crystal & space group & case & functional & result & experiment \\
\hline
GeSi2 & I-4m2 & -3% biaxial strain in the (001) plane, other dimensions held & DFT-LDA & elastic strain energy 25.53 meV/atom; average in-plane normal stress (+ tensile, − compressive) -7.039 GPa & - \\
Cs2PbBrI3 & Immm & -0.8% biaxial strain in the (001) plane & DFT (r2SCAN) & lattice parameter along the a axis 5.886 Å; b lattice parameter 6.209 Å; cell parameter along the c axis 19.54 Å; ρ_calc 4.341 g/cc; nearest-neighbor distance averaged over all atoms 3.304 Å; shortest Br–neighbor distance in the first coordination shell 2.943 Å & - \\
SiBr4 (silicon(IV) bromide) & I-42m & - & DFT-LDA & lowest optical-branch frequency at the BZ center (negative for an imaginary mode) 40.03 cm-1 & - \\
ScGa2 & P6/mmm & - & PET-OMAD-S (machine-learned potential) & lowest optical-branch frequency at the BZ center (negative for an imaginary mode) 58.48 cm-1 & - \\
PtSeTe & C2/m & +1.5% shear strain between [010] and [001] & vdW-DF3-opt1 & DOS near E_F (about ±0.2 eV) 0.382 states/eV per atom & - \\
In2BiSbSe4Te2 & Cm & - & HLE17 & hole effective mass (harmonic mean over directions) 0.517 mₑ & - \\
VWSb4 & Cm & - & DFT (r2SCAN) & DOS near E_F (about ±0.2 eV) 0.456 states/eV per atom & - \\
wurtz-stannite MgCu2SiS4 & - & -1.2% (010) biaxial strain & hybrid DFT (HSE06) & calculated E_g 3.18 eV & unstrained MgCu2SiS4 (Pmn21): band gap = 3.2 eV (powder, UV/Vis/NIR diffuse reflectance) \\
SnPbGe2Te6 & P312 & - & DFT-LDA & DOS near E_F (about ±0.2 eV) 0.375 states/eV per atom & - \\
CuInSiSe4 & I-4 & - & AM05 & electron effective mass m* 0.16 mₑ & - \\
PNO & I2_12_12_1 & uniaxial [100] strain of -1.6% & r2SCAN+D4 & V/N 12.0 A^3/atom & - \\
Mg2ZnO3 & Cmcm & - & DFT (PBEsol) & ρ_calc 4.023 g/cc; nearest-neighbor distance averaged over all atoms 2.002 Å; lattice parameter along the a axis 10.44 Å; b lattice parameter 6.024 Å; cell parameter along the c axis 4.253 Å; mean Mg-site bond distance (CN = 5) 2.054 Å & - \\